Simulation summary

1. AlAu$_{2}$AsS$_{4}$ [#1]: DFT-PBEsol V/N 23.1 Å³/atom
2. Cd$_{6}$TeSe$_{5}$ [#8]: DFT-HSE06 V/N 30.0 Å³/atom
3. MgVO$_{3}$ (magnesium vanadium oxide) [#63], biaxially strained by -0.8% in the (100) plane: DFT-PBEsol V/N 13.7 Å³/atom; vs measured: unstrained MgVO3 (Cmmm): volume 13.88 Å³/atom (diffraction)
4. HfZrSnS$_{6}$ (hafnium zirconium tin sulfide) [#146], at 2 gigapascals: DFT (LDA) V/N 20.3 Å³/atom
5. Cs4AuCuAs2 [C2/m], -0.75% uniaxial strain along [100]: DFT-r2SCAN V/N 35.8 Å³/atom
6. InGa$_{2}$N$_{2}$As [#156]: SOGGA V/N 16.1 Å³/atom
7. PdPt$_{3}$Te$_{4}$ (palladium platinum telluride) [#12]: PET-MAD-S 1.6 (machine-learned potential) V/N 21.9 Å³/atom
8. Nb2V3Al [R-3m], -2.4% biaxial strain in the (11-20) plane: DFT-HSE06 V/N 14.7 Å³/atom
9. rock-salt ZrN [Fm-3m], -2.4% biaxial strain in the (111) plane: MACE-MPA-0 (machine-learned potential) V/N 11.9 Å³/atom; vs measured: unstrained ZrN (Fm-3m): volume 11.99 Å³/atom (diffraction)
10. In$_{2}$CO [#166]: AM05 V/N 14.7 Å³/atom
11. Ga$_{2}$Te$_{5}$ (gallium telluride) [#87]: PET-OMAD-S (machine-learned potential) V/N 30.0 Å³/atom
12. RhAl [P4/mmm]: DFT-r2SCAN V/N 13.2 Å³/atom
13. BiAgOSe [#129], biaxially strained by -1.5% in the (110) plane: DFT (LDA) V/N 18.0 Å³/atom
14. Mo$_{2}$Ti$_{2}$Se$_{5}$Te$_{3}$ [#156]: vdW-DF3-opt1 V/N 22.7 Å³/atom
15. intermetallic HfFe$_{5}$ [#216], at 5 gigapascals: optB88-vdW V/N 12.5 Å³/atom
16. CdSc2S4 [P-42m]: DFT-PBEsol V/N 25.4 Å³/atom
17. intermetallic Zr$_{4}$CoNi [#97]: EAM (force field) V/N 18.0 Å³/atom
18. intermetallic BaZnSn [#12]: r2SCAN+SOC V/N 29.1 Å³/atom; vs measured: BaZnSn (P63/mmc): volume 31.37 Å³/atom (diffraction)
19. Hg3Al3S3IBr2 [P31m]: PET-OMat-S+D3(BJ) (machine-learned potential) V/N 27.8 Å³/atom
20. SnGeSi$_{2}$O$_{8}$ [#10]: BLYP V/N 9.8 Å³/atom
21. intermetallic VRhSn [#216]: DFT (LDA) V/N 17.4 Å³/atom
22. Zr$_{6}$Si$_{2}$Al [#189]: SCAN V/N 20.2 Å³/atom
23. SbSO [#139], -1% [110] uniaxial strain: DFT-HSE06 V/N 17.2 Å³/atom
24. TaNi6In [P4/mmm]: DFT-PBEsol V/N 12.1 Å³/atom
25. HgCdS2 [Cm]: r2SCAN+rVV10 V/N 25.3 Å³/atom
26. intermetallic YZr$_{2}$Rh$_{3}$ [#123]: DFT-PBEsol V/N 18.0 Å³/atom
27. PbSn2Se3 [P-3m1]: DFT-r2SCAN V/N 28.0 Å³/atom
28. Cs$_{2}$RbIr$_{3}$S$_{6}$ (cesium rubidium iridium sulfide) [#8]: DFT (LDA) V/N 20.8 Å³/atom
29. LiCdAlTe3 [Cm]: HISS V/N 31.2 Å³/atom
30. TiZrSb (titanium zirconium antimonide) [#107]: vdW-DF3-opt2 V/N 20.1 Å³/atom
31. Ca$_{2}$PdPtGe$_{6}$ (calcium palladium platinum germanide) [#38]: DFT-r2SCAN V/N 19.8 Å³/atom
32. Sb$_{2}$O$_{5}$ [#43]: PET-OMAD-S (machine-learned potential) V/N 14.5 Å³/atom; vs measured: Sb2O5 (C2/c): volume 11.37 Å³/atom (diffraction)